Simulation summary

- MnFePt6 in No. 123, (001) biaxial strain, ε = +1%: DFT-PBE a 3.955 Å, c 7.757 Å, calculated density 17.54 g/cm^3, average nearest-neighbor distance 2.761 Å, smallest first-neighbour distance of platinum 2.753 Å, d_max from Pt to its first coordination shell 2.796 Å
- MnFe7B4 in No. 35, (001) biaxial strain, ε = +1.2%: DFT-PBEsol a 4.183 Å, b-axis length 7.168 Å, c 6.995 Å, calculated density 7.744 g/cm^3, average nearest-neighbor distance 2.125 Å, smallest first-neighbour distance of manganese 2.158 Å
- FePtGe2 in No. 4, (001) biaxial strain, ε = +1.2%: DFT-PBE a 4.848 Å, b-axis length 4.766 Å, c 5.221 Å, calculated density 10.91 g/cm^3, average nearest-neighbor distance 2.446 Å, smallest first-neighbour distance of iron 2.417 Å
- PbSnSbCl in No. 160, (0001) biaxial strain, ε = +2%: DFT-PBEsol a 4.549 Å, c 20.06 Å, calculated density 6.693 g/cm^3, average nearest-neighbor distance 3.065 Å, smallest first-neighbour distance of chlorine 3.101 Å, d_max from Cl to its first coordination shell 3.185 Å
- WSSe in No. 164, -1% [11-20] uniaxial strain: PBE+D3(BJ) a 3.212 Å, c 12.49 Å, calculated density 8.828 g/cm^3, average nearest-neighbor distance 2.447 Å, smallest first-neighbour distance of tungsten 2.408 Å, d_max from W to its first coordination shell 2.534 Å
- SrAl2HfO6 in R32: DFT-r2SCAN a 5.250 Å, c 12.76 Å, calculated density 6.802 g/cm^3, average nearest-neighbor distance 1.953 Å, smallest first-neighbour distance of aluminum 1.848 Å, d_max from Al to its first coordination shell 1.962 Å
- In4Se3S in P3m1, +0.75% biaxial strain in the (0001) plane: PBE+D3(BJ) a 4.013 Å, c 16.47 Å, calculated density 5.264 g/cm^3, average nearest-neighbor distance 2.630 Å, smallest first-neighbour distance of selenium 2.650 Å, d_max from Se to its first coordination shell 2.654 Å
- Cu2NiSn in Pmmn, +1.5% biaxial strain in the (001) plane: DFT-PBEsol a 4.337 Å, b-axis length 5.311 Å, c 4.669 Å, calculated density 9.404 g/cm^3, average nearest-neighbor distance 2.595 Å, smallest first-neighbour distance of nickel 2.598 Å
- ordered Ge1.5Si1.5N4 in No. 9: DFT-PBEsol a 8.027 Å, b-axis length 13.83 Å, c 5.776 Å, calculated density 4.290 g/cm^3, average nearest-neighbor distance 1.768 Å, β (conventional cell) 90.12 °
- SrMgVO4 in I4mm, at 5 GPa: DFT-PBE a 3.717 Å, c 11.95 Å, calculated density 4.566 g/cm^3, average nearest-neighbor distance 1.957 Å, smallest first-neighbour distance of oxygen 1.845 Å, d_max from O to its first coordination shell 2.006 Å
- L10 FeNi, (001) biaxial strain, ε = +2%: DFT-PBEsol a 2.516 Å, c 3.464 Å, calculated density 8.672 g/cm^3, average nearest-neighbor distance 2.483 Å, smallest first-neighbour distance of iron 2.483 Å, d_max from Fe to its first coordination shell 2.516 Å [measured: unstrained FeNi (tetrataenite, P4/mmm): density 8.28 g/cm³; unstrained FeNi (tetrataenite, tetraauricupride type, P4/mmm): a = 2.533, c = 3.582 Å (primitive tetragonal cell, Z=1)]
- orthoferrite SmFeO3: PBE+U a 5.670 Å, b-axis length 7.780 Å, c 5.421 Å [measured: a = 5.592, b = 7.708, c = 5.399 Å (296 K, diffraction, on the paper's own axes)]
- Y3ScIn2N6 in No. 47, (001) biaxial strain, ε = +3%: DFT-r2SCAN a 3.481 Å, b-axis length 4.900 Å, c 9.975 Å, calculated density 6.104 g/cm^3, average nearest-neighbor distance 2.395 Å, smallest first-neighbour distance of nitrogen 2.341 Å
- ZrRuBi in No. 189, at 8 GPa: DFT-PBEsol a 6.811 Å, c 4.211 Å, calculated density 11.82 g/cm^3, average nearest-neighbor distance 2.740 Å, smallest first-neighbour distance of ruthenium 2.648 Å, d_max from Ru to its first coordination shell 3.302 Å
- TaW3Mo3 in Cm, -0.5% biaxial strain in the (001) plane: DFT-PBE a 18.25 Å, b-axis length 4.478 Å, c 2.777 Å, calculated density 15.00 g/cm^3, average nearest-neighbor distance 2.727 Å, smallest first-neighbour distance of molybdenum 2.713 Å
- GdPt2Si in No. 62: PBE+U a 7.422 Å, b-axis length 6.976 Å, c 5.584 Å
- copper gallium oxide in No. 160: DFT-PBE a 3.291 Å, c 16.06 Å, calculated density 5.465 g/cm^3, average nearest-neighbor distance 1.925 Å [measured: CuGaO2 (R-3m): density 6.034 g/cm³ (X-ray)]
- ordered W0.5Mo0.5O3 in No. 38, at 3 GPa: DFT-PBE a 7.426 Å, b-axis length 5.503 Å, c 5.535 Å, calculated density 5.516 g/cm^3, average nearest-neighbor distance 1.798 Å, smallest first-neighbour distance of oxygen 1.740 Å
- ordered CsCl0.75Br0.25 in No. 47: DFT (LDA) a 4.021 Å, b-axis length 5.697 Å, c 11.36 Å, calculated density 4.582 g/cm^3, average nearest-neighbor distance 3.448 Å
- Ga2AlBAs4 in No. 6, at 1.5 GPa: DFT-PBE a 5.534 Å, b-axis length 3.852 Å, c 7.763 Å, calculated density 4.786 g/cm^3, average nearest-neighbor distance 2.285 Å, smallest first-neighbour distance of boron 2.102 Å
- Na3Li2VO4 in No. 31: PBE+U a 7.834 Å, b-axis length 5.452 Å, c 5.830 Å
- GeSiO4 in C2: DFT-PBE a 9.042 Å, b-axis length 5.043 Å, c 9.068 Å, calculated density 2.861 g/cm^3, average nearest-neighbor distance 1.678 Å, β (conventional cell) 112.4 °
- ThCr2Si2-type BaRu2As2: DFT-PBEsol a 4.146 Å, c 12.05 Å, calculated density 7.845 g/cm^3, average nearest-neighbor distance 2.615 Å [measured: a = 4.152, c = 12.25 Å (ThCr2Si2-type tetragonal, 300 K, powder XRD)]
- Pb2ZrTiO6 in I4/m: DFT-PBEsol a 5.655 Å, c 8.119 Å, calculated density 8.309 g/cm^3, average nearest-neighbor distance 2.111 Å, smallest first-neighbour distance of oxygen 1.964 Å, d_max from O to its first coordination shell 2.090 Å
- TiTaCo6 in No. 123: DFT-PBE a 3.624 Å, c 7.233 Å, calculated density 10.18 g/cm^3, average nearest-neighbor distance 2.544 Å
- ordered SnS1.5Se0.5 in No. 46, (001) biaxial strain, ε = -0.5%: DFT-PBE a 7.568 Å, b-axis length 10.59 Å, c 7.497 Å, calculated density 4.562 g/cm^3, average nearest-neighbor distance 2.619 Å, smallest first-neighbour distance of tin 2.600 Å
- SnSi7 in R3, at 6 GPa: DFT-PBEsol a 9.428 Å, c 5.595 Å, calculated density 3.647 g/cm^3, average nearest-neighbor distance 2.349 Å, smallest first-neighbour distance of silicon 2.302 Å, d_max from Si to its first coordination shell 2.765 Å
- Ti2ZrMoC4 in C2/m: DFT-r2SCAN a 10.38 Å, b-axis length 3.135 Å, c 5.433 Å, calculated density 6.318 g/cm^3, average nearest-neighbor distance 2.178 Å, β (conventional cell) 100.2 °
- HfO2 in Pca21, +2% uniaxial strain along [100]: DFT-PBE a 5.373 Å, b-axis length 5.023 Å, c 5.067 Å, calculated density 10.22 g/cm^3, average nearest-neighbor distance 2.063 Å, smallest first-neighbour distance of oxygen 2.036 Å [measured: unstrained HfO2 (tetragonal, P42/nmc): density 10.01 g/cm³ (theoretical density)]
- Ba2YMn3O8 in P4/mmm: PBE+U a 3.960 Å, c 11.84 Å
- Mn4Al11 in P-1, +3.6% biaxial strain in the (100) plane: DFT-PBE a 4.947 Å, b-axis length 5.227 Å, c 9.085 Å, calculated density 3.859 g/cm^3, average nearest-neighbor distance 2.497 Å, smallest first-neighbour distance of aluminum 2.397 Å [measured: Mn4Al11 (P-1): a = 5.088, b = 8.844, c = 5.056 Å (single crystal, 295 K, single-crystal XRD, on the paper's own axes)]
- ZnAl2 in No. 164, (0001) biaxial strain, ε = -3%: DFT-PBE a 2.741 Å, average nearest-neighbor distance 2.741 Å, smallest first-neighbour distance of zinc 2.741 Å